Crystal	Space group	System	Theory	Remark	Result	measured
monoclinic Pd5Au2Zn2	C2/m	(001) face, 11.3 Å thin film	HSE	-	near-Fermi-level density of states (DOS, window half-width ≈ 0.2 eV) 0.307 states/eV per atom	-
trigonal Co2PtCu4Al3	P3m1	-	r²SCAN	-	a-axis length 4.062 Å; lattice constant c 9.998 Å	-
trigonal LaAlPb2	P-3m1	-	HSE	-	near-Fermi-level density of states (DOS, window half-width ≈ 0.4 eV) 0.400 states/eV per atom; maximum phonon frequency at Γ (simulation cell) 224.1 cm^-1	-
tetragonal Co2PtNi2Al5	P4/mmm	-	r²SCAN+rVV10	-	volume per atom 12.0 Å^3/atom	-
YCoGe2	Cmcm	(100) surface, 6.1 Å film	r²SCAN	-	near-Fermi-level density of states (DOS, window half-width ≈ 0.2 eV) 0.687 states/eV per atom	-
trigonal Pt2Al3	P-3m1	-	PET-OMat-S (machine-learned potential)	-	E_form -1.00 eV per atom	formation enthalpy = -475 kJ/mol, or -0.9846 eV/atom (quoted from the de Boer and Pretorius compilations)
Hf4MoGe3	I4/mcm	(101) surface, 7.0 Å film	HSE	doubtful: it includes the strain energy of another functional's geometry	surface energy 1.97 J/m^2	-
monoclinic KMgSbBr2Cl4	C2	-	PET-OMat-S (machine-learned potential)	-	E_form -1.54 eV per atom	-
PbSnTe2	-	(11-20) surface slab, roughly 9 Å in thickness, corresponding to a {110} face of the cubic parent	HSE	-	E_vac − E_VBM 4.72 eV	-
TaSe2	P-6m2	S substituting for Se (site 1 of 4), 1 in 24	r²SCAN+D3(BJ)	-	ΔE_sub -0.51 eV	-
monoclinic CaAg2Zn9	C2/m	V_{Zn}^{×} defect (site 2 of 3), 36-atom host supercell	r²SCAN	-	average outward breathing displacement of the defect's nearest neighbours -0.069 Å; max. displacement of host atoms 0.200 Å	-
tetragonal Na2HgSnSe4	I-42m	-	r²SCAN	-	volume per atom 25.8 Å^3/atom	-